Calculated properties

Sr<sub>3</sub>Nb<sub>2</sub>CS<sub>4</sub> (No. 63) by r²SCAN → density ρ 4.20 g/cc, E<sub>compound</sub> − E<sub>competing</sub> phases 83 meV/atom, crystal binding energy relative to isolated atoms 5.55 eV per atom, electronic density of states at the Fermi level N(E<sub>F</sub>) 0.17 per eV per atom
Ti<sub>4</sub>CO<sub>2</sub> (No. 139) by r2SCAN+rVV10 → calculated energy band gap 0.0 eV
CrPt<sub>5</sub>Ge<sub>6</sub> (No. 11) by r²SCAN → max. atomic moment 2.82 Bohr magnetons, magnetic polarization J 0.00 T, abs(P(E<sub>F</sub>)) 0.00 %, energy advantage of parallel spin alignment over the best alternative arrangement -45 meV per magnetic atom
Zn<sub>3</sub>GeO<sub>5</sub> (No. 4) by r²SCAN → formation enthalpy -1.7 eV per atom
Zn<sub>4</sub>BeO<sub>5</sub> (No. 4) by r²SCAN → calculated minimum direct band gap 2.05 eV
ScWP<sub>2</sub> (No. 14) by r2SCAN+rVV10 → calculated energy band gap 0.0 eV
RhOSe (No. 216) by r2SCAN+rVV10 → max. atomic moment 0.22 Bohr magnetons, magnetic polarization J 0.00 T, abs(P(E<sub>F</sub>)) 0.00 %
Au2RuO6 (P21/c) by r2SCAN+rVV10 → density ρ 9.18 g/cc, E<sub>compound</sub> − E<sub>competing</sub> phases 69 meV/atom, crystal binding energy relative to isolated atoms 3.94 eV per atom, electronic density of states at the Fermi level N(E<sub>F</sub>) 0.36 per eV per atom
Ta4Si3 (I-43d) by r²SCAN → density ρ 11.88 g/cc, E<sub>compound</sub> − E<sub>competing</sub> phases 246 meV/atom, crystal binding energy relative to isolated atoms 6.93 eV per atom, electronic density of states at the Fermi level N(E<sub>F</sub>) 0.73 per eV per atom
TcNi<sub>2</sub>B<sub>2</sub> (No. 59) by r²SCAN → net magnetization 0.0 μ_B/atom
alpha-PbO2-type GeO<sub>2</sub> by HSE → cell volume per atom 9 Å³ per atom [measured: GeO2 (P42/mnm): volume 9.20 Å³/atom (diffraction)]
Mg<sub>5</sub>Ni<sub>2</sub>O<sub>8</sub> (No. 71) by r2SCAN+U → cell volume per atom 10 Å³ per atom
HfHO(102) surface (No. 115) by r2SCAN+rVV10 → surface energy 1.8 J/m^2
SrNiIn2O5 (Pbam) by r2SCAN+U → formation enthalpy -2.0 eV per atom
W<sub>4</sub>CrFePtCu (No. 11) by r²SCAN → cell volume per atom 15 Å³ per atom
Co<sub>2</sub>Al<sub>2</sub>Si<sub>3</sub> (No. 2) by r²SCAN → formation enthalpy -0.3 eV per atom